{"formula": "cyclic adsorbate cyclo[C(C)CHCHCHCH] on a Rh(211) slab", "xc": "rev-vdW-DF2", "net Bader charge on the adsorbate [e]": -0.44, "work function change on adsorption (one adsorbate per 1.07 nm²) [eV]": -0.62, "highest harmonic wavenumber of the adsorbate [cm-1]": 3131}
{"formula": "Ir_6 cluster adsorbed on Ta(110)", "case": "most stable cluster geometry obtained, surface reaction not included", "xc": "RPBE", "remark": "the same calculation in r2SCAN+rVV10 missed its lab check", "binding energy per atom against isolated adatoms (positive if bound) [eV]": -0.17, "energy to detach one atom as an isolated adatom [eV]": -0.14, "energy per atom relative to the bulk metal [eV]": -0.92, "binding energy per atom against free atoms (positive if bound) [eV]": 7.44, "energy to split into adsorbed clusters of 3 and 3 atoms [eV]": 0.14}
{"formula": "BaAl₂Si₂", "sg": "Pnma", "case": "cell setting with b < a < c", "xc": "DFT (r2SCAN)", "lattice constant a [Å]": 10.148, "lattice constant b [Å]": 4.236, "lattice constant c [Å]": 10.896, "observed": "a = 10.07, b = 4.234, c = 10.866 Å (298 K, diffraction, on the paper's own axes)"}
{"formula": "clean (100) surface of TiN", "case": "reaction BH3 → BH2* + H* (dissociative adsorption), surface cell area 1.16 nm²", "xc": "RPBE//r2SCAN+rVV10", "remark": "not checked against measurements; its electronic state is in doubt", "adsorption energy before reaction (negative if bound) [eV]": -1.73}
{"formula": "NiSi2", "sg": "Fm-3m", "case": "free-standing 0.93 nm thick (111) film, 9 atomic layers, both faces Si-terminated and cut 0.78 Å above the next Ni layer", "xc": "DFT (r2SCAN)", "density of states at the Fermi level [states/(eV atom)]": 0.246}
{"formula": "amorphous Al₂O₃ layer between (001)-oriented TiN electrodes with an additional 5.2 oxygen atoms per square nanometre", "case": "N atom (bonded to 1 N at 1.35 Å and 3 Ti at 1.94 to 2.20 Å; bonded to the added N; in the electrode's outer plane) at interstitial N (1.0 Å outside the electrode's outer plane) in a stack", "xc": "r2SCAN ΔSCF", "remark": "atoms' shifts narrowly missed their lab check; one small model of the interface; the stack has a lower, rebuilt form; includes a wider rearrangement of the stack; atoms move off their sites", "core-level N 1s binding-energy shift (relative to the same atom without the defect) [eV]": 1.39}
{"formula": "gas-phase dissociative ionization e⁻ + Te(tBu)F → Te(tBu) + F⁺ + 2 e⁻", "xc": "r2SCAN-D4//ωB97X-D3(BJ)", "remark": "not checked against measurements", "thermochemical threshold energy at 0 K [eV]": 21.14}
{"formula": "bare AlN(10-10)", "case": "F atom (bonded to Al of the surface; one of 2 alike) of reacted WF6 (split into F4W (on Al and N) and 2 × F (on Al)), coverage 1.08 per nm²", "xc": "r2SCAN+rVV10", "remark": "other products may be lower", "bond length F-Al (to the surface) [Å]": 1.66, "height above the adsorbate-free surface's top heavy atom [Å]": 1.7}
{"formula": "CoCp(CO)2 adsorbed on Si0.5Ge0.5(100)-(2×1), with one H on each dimer atom", "case": "molecular adsorption, coverage 0.82 nm⁻²", "xc": "r2SCAN+rVV10 in VASP", "remark": "not checked against measurements; one random arrangement of the alloy", "adsorption energy (negative if bound) [eV]": -0.45}
{"formula": "uncovered (111) face of copper", "case": "Cl atom (bonded to 3 Cu of the surface) of adsorbed atomic Cl, coverage 1.14 × 10¹⁴ cm⁻²", "xc": "r2SCAN ΔSCF on r2SCAN+rVV10 geometries", "remark": "not checked against measurements", "core-level Cl 2p3/2 binding-energy shift (relative to Cl bonded to H in gaseous HCl, after adding the adsorbate-free surface's work function) [eV]": -4.20, "initial-state part of the Cl 2p3/2 shift (relative to Cl bonded to H in gaseous HCl, after adding the adsorbate-free surface's work function) [eV]": 0.20, "final-state (screening) part of the Cl 2p3/2 shift (relative to Cl bonded to H in gaseous HCl, after adding the adsorbate-free surface's work function) [eV]": -4.40}
{"formula": "2×1 reconstruction of Si(100) with one H at each end of every dimer", "case": "ordered monolayer of the alkene C8H7F9 (Si-H* + R-CH=CH2 → Si-CH2CH2R*, R = 1H,1H,2H,2H-perfluorohexyl), 2.26 × 10¹⁴ molecules/cm², 2 per cell", "xc": "rev-vdW-DF2", "number of gauche bonds in the tails [per cell]": 0, "mean number of bonds to the surface [per molecule]": 1, "mean bond length from the molecule's C to the surface's Si [Å]": 1.91}
{"formula": "freestanding (100)-oriented HfO₂ thin film 6 cation layers thick, cut from the ferroelectric orthorhombic Pca2_1 phase", "case": "polar axis c, 1×2 cell, bare, doped with 1 La for Hf and 1 interstitial H per 51 Å² cell, dopants in the second cation layer", "xc": "LDA on r2SCAN+rVV10 geometries", "remark": "the same calculation in r2SCAN+rVV10 missed its lab check; includes a lasting rearrangement of the host; includes a move of the H to the surface; the doped film is only metastable with the dopants in the middle", "segregation energy from the film's middle (negative if favorable) [eV per La]": -0.507}
{"formula": "CH₃C(CH₃)O on Co(0001)", "xc": "r2SCAN+rVV10//rev-vdW-DF2", "remark": "the same calculation in rev-vdW-DF2 missed its lab check", "adsorption energy (negative if bound) [eV]": -1.22, "formation energy (against CH4(g), H2O(g) and H2(g)) [eV]": 2.01}
{"formula": "interstitially incorporated Ru in amorphous Ta₄₀W₃₅Si₂₅", "case": "atom relaxed after insertion at the largest voids, unweighted mean over sites", "xc": "PBEsol on r2SCAN geometries", "remark": "the same calculation in r2SCAN missed its lab check; a learned potential made the glass; other atoms move most in some hops; the glass settled further at some sites; single hops understate the barrier to diffusion", "barrier of the easiest single hop [eV]": 1.35, "solution energy at the easiest hop's saddle (against bulk Ru) [eV]": 1.32}
{"formula": "gas-phase dissociation OEt → HCHO + CH3", "case": "parent molecule: ethoxyl radical", "xc": "PBE0-D3(BJ)//ωB97X-D3(BJ)", "remark": "not checked against measurements; a structure keeps a stray imaginary mode", "bond dissociation energy at 0 K [eV]": 0.76}
{"formula": "a shorted capacitor of wurtzite AlN (0001) between Pt(111) electrodes", "case": "8 cation planes thick, fcc Pt strained to fit the film, abrupt single-domain model", "xc": "PBEsol on r2SCAN+rVV10 geometries", "remark": "the same calculation in r2SCAN+rVV10 missed its lab check; an electrode reconstructed; includes any change in the interface's bonding", "change in the electron barrier on polarization switching (pointing away from the electrode minus toward it) [eV]": 0.03}